Simulation summary

Within MACE-MPA-0 (machine-learned potential), TaVCN (Cm) is found to have a shear modulus (VRH average) of 108.4 GPa, an E$_{VRH}$ of 290.3 GPa, a maximum phonon frequency at Γ (simulation cell) of 555.4 cm-1, an energy relative to the composition-weighted average of TaVN$_{2}$ and TaVC$_{2}$ in their Pmm2 forms of 31.27 meV per atom, a Voigt-Reuss-Hill Poisson ratio ν$_{VRH}$ of 0.339 and an aggregate compressional wave velocity V$_{P}$ of 6.513 km s⁻¹. Within LDA, Pb2SeS (P4/mmm) is found to have a V/N of 25.8 Å³/atom. Within PBE, the (11$\bar{2}$0) face of ordered In$_{0.5}$Ga$_{0.5}$As$_{0.5}$Sb$_{0.5}$ (R3m) (6.6 Å film) is found to have an ionization energy of 4.76 eV. Cd$_{5}$HgS$_{3}$Te$_{2}$Se (Pm) was studied in PBE, where its formation energy per atom equals -0.47 eV/atom. Within SevenNet-l3i5 (machine-learned potential), the (1 1 0) face of B2 GdZn (5.0 Å film) is found to have a surface energy of 0.61 J/m^2. Within PBE, Bi$_{3}$AsAl$_{4}$O$_{12}$ (R3m) is found to have a crystallographic density D$_{x}$ of 7.163 g/cm^3, an average nearest-neighbor distance of 1.920 Å, an a-axis lattice constant of 10.84 Å, a cell length c of 6.849 Å, a mean nearest-neighbour (NN) distance of bismuth for a coordination number of 3 of 2.268 Å and a mean nearest-neighbour (NN) distance of arsenic for a coordination number of 3 of 1.874 Å. Within PET-OMat-S (machine-learned potential), Br substituting for Te in LiSbTe2 (P-421m) (1 in 16) is found to have a substitution energy of -1.03 eV. Ir$_{2}$RhCo$_{9}$ (P$\bar{6}$2m) was studied in r2SCAN, where its magnetization M equals 1.53 Bohr magnetons per atom. ordered TiTa$_{0.5}$Nb$_{0.5}$C$_{2}$ (Cm) was studied in r2SCAN, where its V/N equals 10.7 Å³/atom. RbAlHf$_{2}$S$_{6}$ (P4/mmm) was studied in PBE, where its formation energy per atom equals -1.18 eV/atom. SiGe$_{2}$N$_{4}$ (P2$_{1}$/m) was studied in WC (remark: doubtful: it includes the strain energy of another functional's geometry), where its formation energy per atom equals -0.56 eV/atom. When Te (P3121) is measured, the work function is 4.8 eV (photoelectric). The (0001) surface of trigonal Te (P3121) (7.9 Å film) was studied in PBE, where its E$_{vac}$ − E$_{F}$ equals 4.61 eV. Cs$_{2}$SnBrCl$_{5}$ (I4mm) was studied in PBEsol, where its average electron effective mass equals 0.50 m₀. Within r2SCAN, Zr3CN2 (P21/m) is found to have a mean nearest-neighbour (NN) distance of zirconium for a coordination number of 6 of 2.316 Å. In the lab, Cd0.5Zn0.5S0.5Se0.5 (wurtzite, P63mc) shows a band gap of 2.43 eV (film, 300 K, optical transmission). The (11$\bar{2}$0) face of ordered Cd$_{0.5}$Zn$_{0.5}$S$_{0.5}$Se$_{0.5}$ (P3m1) (6.2 Å film) was studied in HSE06@PBE, where its calculated minimum direct energy gap equals 2.940 eV. ordered PtS$_{0.5}$Se$_{1.5}$ (P2/m) was studied in rev-vdW-DF2, where its V/N equals 20.5 Å³/atom.